First-principles data

Crystal & Space group & System & expt. & Theory & Result \\
\hline
brownmillerite Ca2Fe2O5 & - & - & a = 5.39, b = 14.68, c = 5.64 Å (diffraction, on the paper's own axes) & PBE+U & unit-cell edge length a 5.523 Å; lattice parameter b 14.809 Å; c-axis lattice parameter 5.629 Å \\
SmPd2Al3 & P6/mmm & - & a = 5.397, c = 4.199 Å (single crystal, 20 K, single-crystal neutron diffraction) & B3LYP & unit-cell edge length a 5.487 Å; c-axis lattice parameter 4.227 Å \\
CaMn2O4 & Pbcm & - & - & r²SCAN0 & formation enthalpy -2.48 eV/atom \\
Na2In2GeSe6 & Cc & on the r2SCAN+rVV10 structure & band gap 2.47 eV (powder, UV-vis-NIR diffuse reflectance) & r²SCANh & calculated band gap 2.41 eV \\